ZnMg2O3 in C2/m | PBEsol | volume 9.5 Å³/atom
GeSi4 in R3m | GFN1-xTB (tight binding) | computed smallest direct gap 1.007 eV
NaGa4 in I4/mmm | PBEsol (remark: doubtful) | lattice constant c 11.22 Å | mean distance to the nearest neighbour 2.688 Å | shortest distance from Ga to its first shell of neighbours 2.483 Å; vs measured: a = 4.23, c = 11.272 Å (diffraction)
rhombohedral copper scandium oxide | r²SCAN (remark: without LO-TO splitting) | highest zone-center phonon frequency 700 cm-1
ordered Sn0.5Ge0.25Si0.25O2 in P2 | SevenNet-0 (machine-learned potential) | volume 10.4 Å³/atom
K2SeO in P6_3mc, uniaxial strain ε = +0.8% along [0001] | PBE0@PBE | computed band gap 2.93 eV
MgZnO2 in R3m, at 4 GPa | PBEsol | lowest optical phonon at the zone centre (negative if imaginary) 110.7 cm⁻¹ | mean electronic relative permittivity 3.821
calcium disilicide in Fm-3m | PBEsol | density of states within about 0.2 eV of the Fermi level 0.435 states/eV per atom | mean Fermi velocity 6.103 10⁵ m/s | energy relative to the R-3m structure 869.3 meV/atom
ordered AlIn0.5Ga0.5O3 in R3 | LDA | formation energy -2.69 eV/atom
Ga3PAsSb in P3m1 | PBEsol | elastic constant C44 34.81 GPa
ReSnSe4 in P3m1, external pressure of 0.5 GPa | LDA | density of states within about 0.2 eV of the Fermi level 0.574 states/eV per atom | spin polarisation near the Fermi level 33.45 % | largest spin moment on one atom 0.646 μB
delta2-molybdenum mononitride, uniaxial strain ε = -4.5% along [0001] | PET-OMAD-S (machine-learned potential) | volume 9.6 Å³/atom; vs measured: unstrained MoN (P63mc): volume 10.01 Å³/atom (diffraction)
Na3SbSeS3 in R3m | PBE | computed band gap 1.66 eV
GeHf2N4 in Pm | PBE | computed band gap 1.54 eV
4H-germanium | LDA | lowest optical phonon at the zone centre (negative if imaginary) 49.92 cm⁻¹
TlGaSSe in P-6m2 | rVV10 | formation energy -0.35 eV/atom
BeCdNCl in P3m1, at 20 GPa | PBEsol | lattice constant a 3.319 Å | lattice constant c 5.709 Å | density 5.211 g/cm³ | mean distance to the nearest neighbour 1.786 Å | shortest distance from Cd to its first shell of neighbours 2.072 Å | longest distance from Cd to its first shell of neighbours 2.072 Å
rutile WO2 in P42/mnm | PBE (remark: doubtful: it includes the strain energy of another functional's geometry) | formation energy -1.91 eV/atom; vs measured: WO2 (monoclinic, P21/c): formation enthalpy -590 kJ/mol, or -2.04 eV/atom
WZrBi2O8 in C2, biaxially strained by +2.4% in the (010) plane | PBE (remark: doubtful) | mean electron effective mass 0.80 m_e
nickel disilicide in Fm-3m, biaxially strained by -2.4% in the (110) plane | LDA (remark: doubtful) | strain normal to the (110) plane 2.673 %
corundum-type indium(III) oxide, sheared by +1.5% between the [1-100] and [0001] axes | LDA | mean electron effective mass 0.15 m_e; vs measured: unstrained In2O3 (Ia-3): electron mass 0.3 m_e (crystalline)
Na6CS in P-6m2 | PBEsol | volume 21.1 Å³/atom
ordered KBr0.5I0.5 in P4/mmm | RPBE | formation energy -1.57 eV/atom
Ga2AgZr6 in P-62m | PBEsol | formation energy -0.29 eV/atom
Cu3Co in Fm-3m | PBE | density of states within about 0.2 eV of the Fermi level 1.415 states/eV per atom | mean Fermi velocity 1.900 10⁵ m/s | spin polarisation near the Fermi level -75.43 % | largest spin moment on one atom 1.537 μB
PtNiGeSi in Pm, +1% biaxial strain in the (010) plane | PBE | lattice constant a 5.489 Å | lattice constant b 3.532 Å | lattice constant c 6.071 Å | density 10.00 g/cm³ | mean distance to the nearest neighbour 2.381 Å | shortest distance from Ni to its first shell of neighbours 2.291 Å
lutetium tantalate in Pc | r²SCAN | formation energy -3.52 eV/atom
V2NbHfO8 in C2/m, magnetic moments reversed on every other (110) plane | PBE | net magnetic moment 0.02 μB/atom
W3In in Fm-3m | PBEsol | volume 16.6 Å³/atom
MgY4Ni in F-43m | PBE | formation energy -0.21 eV/atom
CuCo in P-6m2, in the unit cell of CoPd | PBEsol | density of states within about 0.2 eV of the Fermi level 1.131 states/eV per atom | mean Fermi velocity 2.873 10⁵ m/s | spin polarisation near the Fermi level -68.34 % | largest spin moment on one atom 1.737 μB
Ni3PdCo3 in R3 | PET-OMat-S (machine-learned potential) | formation energy 0.03 eV/atom